Calculated properties

- CrVO4-type VInO4: DD-r2SCANH calculated minimum direct band gap 5.897 eV
- La2Pb2S3OCl2 (Pm): HSE06 calculated minimum direct band gap 2.619 eV
- V2Zn3O8 (P-1), P = 5 GPa: GLLB-SC calculated minimum direct band gap 3.952 eV [measured: V2Zn3O8 (Cmce) at ambient pressure: band gap 2.96 eV (powder, UV-vis absorption edge with integrating sphere)]
- BiK2IO6 (Fm-3m): TASK calculated minimum direct band gap 2.781 eV
- HgZn4Se2Te3 (R3m): GW (G0W0 from r2SCAN) calculated minimum direct band gap 0.666 eV
- ZnO, ε_biax = -3% in the (10-10) plane, all other strains zero: DD-PBE0 calculated minimum direct band gap 3.112 eV [measured: unstrained ZnO (hexagonal, P63mc): band gap 3.35 eV]
- In2Ga3As4Sb (Cm): HSE06 calculated minimum direct band gap 0.603 eV, reciprocal of the direction-averaged inverse hole effective mass 0.085 m_e
- Zn3Cd2SSe4 (R3m), under biaxial strain of -1.5% in the (11-20) plane: HISS calculated minimum direct band gap 2.314 eV, strain energy 3.867 meV per atom, average of the two in-plane principal stresses (tension taken as positive) -1.706 GPa
- Zn2Mg3O5 (I4/mmm), P = 6 GPa: evGW0@r2SCAN calculated minimum direct band gap 6.062 eV
- PtNa2Se2 (Cmc2_1), +2.4% [010] uniaxial strain: HSE06 calculated minimum direct band gap 2.459 eV, strain energy 1.157 meV per atom, tension-positive uniaxial stress 0.660 GPa
- K2CsI2Br (Immm): HSE12 calculated minimum direct band gap 5.036 eV
- ZnBaO2 (P3_121), -1.2% [0001] uniaxial strain: DD-r2SCANH calculated minimum direct band gap 5.084 eV
- Ag2CO3 (P2_1/m), under biaxial strain of +1.5% in the (010) plane: LDA calculated minimum direct band gap 1.098 eV
- CsPbBr3 (Cmcm): HISS+SOC calculated minimum direct band gap 3.099 eV
- InAl2N3 (Cc), on the lattice of GaAl2N3: HSE06 calculated minimum direct band gap 3.963 eV
- Ga2InBP4 (R3m), under biaxial strain of +1% in the (0001) plane: HISS calculated minimum direct band gap 1.220 eV, strain energy 2.418 meV per atom, average of the two in-plane principal stresses (tension taken as positive) 2.000 GPa
- ScK2CsP2O8 (P-3m1), +2.4% [11-20] uniaxial strain: HSE06 calculated minimum direct band gap 6.119 eV, strain energy 3.363 meV per atom, tension-positive uniaxial stress 3.014 GPa
- YGe2NbO8 (I-4m2): HSE06 calculated minimum direct band gap 4.751 eV
- Sr2In2O5 (I-42m): evGW0@r2SCAN calculated minimum direct band gap 3.295 eV
- BaMgBiF (P4/nmm), +1% biaxial strain in the (001) plane: PBE0 calculated minimum direct band gap 2.222 eV [measured: unstrained BaMgBiF (LaOAgS-type (1111) tetragonal, P4/nmm): band gap 0.9 eV (powder, diffuse reflectance)]
- 2H-ZnS: M06-SX calculated minimum direct band gap 3.581 eV [measured: band gap 3.91 eV (2H, 2 K, gap at Gamma)]
- Ag3PS4 (Pmn21): PBEsol calculated minimum direct band gap 0.979 eV [measured: band gap 2.43 eV (powder, diffuse reflectance)]
- K2LiTlCl6 (Fm-3m): HSE06 calculated minimum direct band gap 2.946 eV
- ZnPb2Se3 (Cc): HSE06 calculated minimum direct band gap 2.003 eV
- Mg3RbCs2H9 (R-3m), -1% [11-20] uniaxial strain: HSE06 calculated minimum direct band gap 4.472 eV, strain energy 0.235 meV per atom, tension-positive uniaxial stress -0.468 GPa
- InCuCl4 (I-4): HSE06 (remark: doubtful: it relaxed to a cell whose proportions differ from the given one's by over 8%) calculated minimum direct band gap 3.098 eV, reciprocal of the direction-averaged inverse hole effective mass 6.098 m_e
- K2Ga2GeO6 (C2/m), at 9 GPa: HSE06 calculated minimum direct band gap 5.898 eV
- Zn3Cd2O5 (I-4m2): HSE06 calculated minimum direct band gap 1.594 eV [measured: Cd0.4Zn0.6O (alloy, wurtzite, P63mc): optical gap 2.95 eV (direct, electrodeposited polycrystalline film, optical transmission)]
- K2TeBr4 (I4/mmm): WC calculated minimum direct band gap 1.704 eV
- Hg2Ge2P3Sb (C2), on the lattice of Hg2Ge2P3As: HSE06 calculated minimum direct band gap 0.601 eV
- Be3As2 (P6_3/mmc): DD-RSH-CAM calculated minimum direct band gap 2.766 eV
- SnSi3 (P-4m2), -1.5% [100] uniaxial strain: revM11 calculated minimum direct band gap 4.782 eV